DFT results

With vdW-DF-C09, we obtain for Ge5 N8 Sn1 (Pm) a mean electron effective mass of 0.21 electron masses.

Calculations on KInBr2 (P-3m1) with r2SCAN yield a mean electron effective mass of 0.41 electron masses.

Calculations on Ge1 O8 Si2 Sn1 (Pm) with r2SCAN yield a mean electron effective mass of 0.36 electron masses.

With LDA, we obtain for Bi2 O6 Sn1 Zn1 (R3) a mean electron effective mass of 1.09 electron masses.

With PBEsol, we obtain for orthorhombic tritantalum pentanitride (under biaxial strain of -1% in the (001) plane) a mean electron effective mass of 0.37 electron masses.

With r2SCAN, we obtain for Ir1 O4 Ta1 (P2_1/c) a mean electron effective mass of 0.84 electron masses.

With rVV10, we obtain for Ge1 N8 Si4 Sn1 (Pm) a mean electron effective mass of 0.41 electron masses.

Calculations on In4 S3 Se1 (Pm) (+2.4% [001]/[010] shear strain) with PBEsol (remark: doubtful: the k-points may have missed a band edge, or a crossing of bands) yield a mean electron effective mass of 0.31 electron masses.

With LDA, we obtain for Al1 La1 O6 Pb1 Ti1 (P4_2/mmc) (remark: doubtful) a mean electron effective mass of 1.36 electron masses.

As measured, unstrained ZnS (P63mc) has an electron mass of 0.28 m_e (experimental value quoted from Madelung's 1992 compilation). With r2SCAN, we obtain for wurtzite zinc(II) sulfide (under uniaxial strain of -3.6% in the [11-20] direction) a mean electron effective mass of 0.20 electron masses.

Calculations on Hf2 O8 Ti1 Zr1 (Pmm2) (under biaxial strain of -2% in the (001) plane) with PBEsol yield a mean electron effective mass of 1.27 electron masses.

With PBEsol, we obtain for MgSO4 (Cmcm) (-2.25% uniaxial strain along [010]) a mean electron effective mass of 0.49 electron masses.

Calculations on Sn2HfZrO6 (P4mm) with PBE yield a mean electron effective mass of 0.34 electron masses.

Calculations on Al2 Ga1 In1 O6 (R3) (under biaxial strain of -2% in the (10-10) plane) with PBE+D3(BJ) yield a mean electron effective mass of 0.29 electron masses.

Calculations on Hg1 S6 Zn5 (Pm) with PBEsol yield a mean electron effective mass of 0.14 electron masses.

Calculations on Mg4SnSiO8 (F-43m) (-1.6% biaxial strain in the (001) plane) with PBEsol yield a mean electron effective mass of 0.33 electron masses.

Experimentally, unstrained InS (orthorhombic, Pnnm) has an electron mass of 0.4 m_e. Calculations on indium(II) sulfide (C2/m) (+1% equibiaxial strain in (001), other strain components zero) with PBE+D3(BJ) yield a mean electron effective mass of 0.28 electron masses.

With LDA, we obtain for Ba3ZrTi2O9 (Pmm2) a mean electron effective mass of 0.67 electron masses.

With optB88-vdW, we obtain for SnSiO4 (I41/a) a mean electron effective mass of 0.27 electron masses.

With PBEsol, we obtain for germanium oxide (P6_3/mmc) a mean electron effective mass of 0.30 electron masses.

Calculations on Al3 As3 In1 P1 (Pm) (under uniaxial strain of -0.8% in the [001] direction) with LDA yield a mean electron effective mass of 0.27 electron masses.

With LDA, we obtain for Al4 As2 P1 Sb1 (Pmm2) (under biaxial strain of +2% in the (001) plane) a mean electron effective mass of 0.26 electron masses.

With PBEsol, we obtain for Hf1 O8 Si3 (Fmm2) a mean electron effective mass of 0.66 electron masses.

Calculations on Al3 As1 Sb2 (P3m1) with PBEsol yield a mean electron effective mass of 0.10 electron masses.

With PBEsol, we obtain for Hf1 O5 W1 (C2) (under biaxial strain of +2.4% in the (100) plane) a mean electron effective mass of 1.88 electron masses.

Calculations on O9 Pb3 Ti2 Zr1 (Pmm2) (under biaxial strain of +2% in the (010) plane) with GLLB-SC (remark: doubtful) yield a mean electron effective mass of 1.62 electron masses.

Calculations on Hf1 O8 Ti3 (P2/m) with PBEsol (remark: doubtful) yield a mean electron effective mass of 0.88 electron masses.

Calculations on Hf3ZrO8 (P-1) (P-1 order with 46% unlike pairs) with PBEsol yield a mean electron effective mass of 1.36 electron masses.

With r2SCAN, we obtain for an ultrathin sheet of Bi2 Sb1 Sc1 Te6 a mean electron effective mass of 0.25 electron masses.

With LDA, we obtain for Ge1 O6 Si2 (C222) (under biaxial strain of -1% in the (001) plane) a mean electron effective mass of 0.54 electron masses.

With LDA, we obtain for Al1 Ga1 In1 P3 (Imm2) a mean electron effective mass of 0.11 electron masses.

With revTPSS, we obtain for K1 O12 P3 Sn4 (R3c) (under biaxial strain of -1.2% in the (0001) plane) a mean electron effective mass of 1.96 electron masses.